Crystal	Space group	System	Functional	Remark	Result	measured
indium niobate	C2/m	-	r²SCAN	-	crystal density 5.26 g/cm^3; decomposition energy (negative if stable) 45 meV per atom; cohesion energy 5.83 eV/atom	-
α-potassium nitrate	Pnma	-	r2SCAN+rVV10	-	crystal density 2.26 g/cm^3; decomposition energy (negative if stable) 7 meV per atom; cohesion energy 3.96 eV/atom	density 2.11 g/cm³ (orthorhombic, 298 K), cohesive energy 1804.1 kJ/mol (enthalpy of atomisation at 298 K)
Hf2Ta2C3	C2/m	-	r²SCAN	-	rigidity modulus 156 GPa; elastic modulus 383 GPa	-
silver bismuth bromide AgBiBr4	P2/m	-	HSE06	-	theoretical direct gap Eg^dir 2.48 eV	-
iron cobalt germanide FeCo3Ge	R-3m	(10-17) slab	r²SCAN	-	surface energy γ 2.1 J/m2	-
thulium cobalt germanide TmCoGe	Pnma	-	r²SCAN	-	atomic volume 17 Å^3/atom	-
scandia	R-3c	Cr atom occupying a Sc lattice site	r2SCAN, against HSE06's band edges	-	donor transition level below the conduction band minimum 4.02 eV; acceptor CTL w.r.t. VBM 5.02 eV; depth of the defect's deepest level from the nearer band edge 2.01 eV; defect luminescence band maximum 2.99 eV; classical capture barrier 2.18 eV	-
lanthanum palladium selenide LaPd3Se4	Pm-3n	(1 1 0) slab	r²SCAN	-	adsorption energy of intact CH4 (r²SCAN) -0.13 eV	-
intermetallic Sr3Pt2Zn	Pnma	neutral vacant Pt site, Pt-rich limit	PBEsol	-	E_form 1.6 eV	-
Ba5Pa3Te12	P-62m	-	r²SCAN	the magnetic order is undecided	maximum local moment m_max 0.37 μ_B; net magnetization 0.01 T; magnitude of the spin polarization at the Fermi level 100 %; E(lowest non-FM order) − E(FM) 0.0 meV per magnetic atom	-
Sr23NiNb4O32	P1	-	r²SCAN	-	formation energy per atom -2.9 eV/atom	-
calcium magnesium copper phosphide Ca3Mg2Cu2P4	P-3m1	-	r²SCAN	-	rigidity modulus 51 GPa; elastic modulus 124 GPa	-
Ag7BiCr8Zr8S32	Fmm2	-	r²SCAN	-	theoretical Eg 0.0 eV	-
intermetallic SrZn5	Pnma	-	r²SCAN	-	atomic volume 19 Å^3/atom	volume 19.59 Å³/atom (diffraction)
holmium palladium silicide HoPd5Si	P4/mmm	(1 0 1) slab	r²SCAN	-	surface energy γ 1.7 J/m2	-
Ag3AsS4	Pmn21	-	HSE06	-	theoretical direct gap Eg^dir 1.73 eV	-
intermetallic Co2FePb	Fm-3m	-	r²SCAN	-	rigidity modulus 60 GPa; elastic modulus 161 GPa	-
Ti3P-type Ta3Ge	-	-	r²SCAN	-	crystal density 14.81 g/cm^3; decomposition energy (negative if stable) -39 meV per atom; cohesion energy 7.27 eV/atom; DOS at the Fermi level 0.47 per eV per atom	Ta3Ge (Fe3P type, I-4): density 14.83 g/cm³ (X-ray density, X-ray powder diffraction)
titanium indium oxide Ti3InO	Cmcm	non-spin-polarized	r²SCAN	-	crystal density 6.13 g/cm^3; cohesion energy 5.13 eV/atom; DOS at the Fermi level 0.529 per eV per atom	-
intermetallic RhIn3	P42/mnm	-	r²SCAN	-	crystal density 8.37 g/cm^3; decomposition energy (negative if stable) -47 meV per atom; cohesion energy 3.55 eV/atom; DOS at the Fermi level 0.19 per eV per atom	-
tantalum niobium carbide Ta4NbC4	I4/m	isolated Mg solute atom	r²SCAN	-	ΔH_sol(Mg) 0.56 eV; solution energy of Mg at the solubility limit 0.56 eV; Mg impurity relaxation volume Ω_rel 1.6 Å^3	-
magnesium vanadium oxide MgV2O5	Cmcm	-	r2SCAN+U+rVV10	-	maximum local moment m_max 0.70 μ_B; net magnetization 0.00 T; E(lowest non-FM order) − E(FM) -3 meV per magnetic atom	-
sodium lanthanum osmium hydride NaLaOsH6	F-43m	-	r2SCANh	-	atomic volume 11 Å^3/atom	-
Mn4Ni15Pd	P4/mmm	-	r²SCAN	-	magnetization M 1.3 μB per atom	-
intermetallic Cu17Sn2	R-3m	(21-31) slab	r²SCAN	-	surface energy γ 1.3 J/m2	-
magnesium zinc nitride Mg3ZnN	Pm-3m	-	r²SCAN	-	rigidity modulus 56 GPa; elastic modulus 135 GPa	-
magnesium niobium nitride Mg2NbN3	Cmc21	-	r²SCAN	-	formation energy per atom -1.2 eV/atom	-
sodium aluminum hydride	I41/a	-	derived from HSE06, and from the study of self-trapping (r2SCAN, with the carrier's self-interaction removed)	-	theoretical Eg − STH level depth 1.58 eV	-
Fe2Rh5Si	Pbam	(100) surface	r²SCAN	-	surface energy γ 2.3 J/m2	-
nickel chromate	Cmcm	(0 1 1) slab	r²SCAN	-	ionisation energy 7.3 eV	-
Zn8SnGe7Te8O48	P312	-	r2SCANh	-	formation energy per atom -1.4 eV/atom	-
rubidium holmium cadmium selenide RbHoCdSe3	Cmcm	-	r2SCAN+rVV10	4f moments left out	magnetization M 0.0 μB per atom	-